| formula | space group | system | functional | computed band gap [eV] | measured |
|---|---|---|---|---|---|
| Co₂N (dicobalt nitride) | - | film, in (100) orientation,, approximately 8 Å thick, with Ir on the outermost Co sites | HSE | 0.00 | - |
| Pd5Ag4 | I4/mmm | (100) surface, 12.6 Å film | r²SCAN | 0.00 | - |
| C40 tantalum disilicide | - | (112̄0) slab, 3.2 Å thick | HSEsol | 0.00 | bulk TaSi2 (P6422): band gap = 0 eV (a metal, no gap) |
| NbW3S8 | Pm | sheet, 1 layer | r²SCAN | 0.00 | - |
| In₂Ga₂SSe₃ | Pm | - | HSEsol | 1.48 | - |
| Ag₂CrO₂ | P3̄m1 | (101̄0) slab, 5.0 Å thick | GGA-PBEsol | 0.00 | - |
| NiAu₂Zn | P4mm | (1 1 0) slab, 8.1 Å thick | LDA | 0.00 | - |
| CsCO | I4/mmm | - | HSE | 3.57 | - |
| ZrNb₄VIr₂ | P4̄m2 | - | LDA | 0.00 | - |
| Mo₄ReS₈Se₂ | Cm | nanosheet, 1L | HSE03 | 0.00 | - |
| BaPtZn | P-6m2 | (11-20) surface, 13.2 Å film | HSE | 0.00 | - |
| HfNi₂Te₃ | C2/m | (0 0 1) slab, 21.3 Å thick | GGA-PBEsol | 0.00 | - |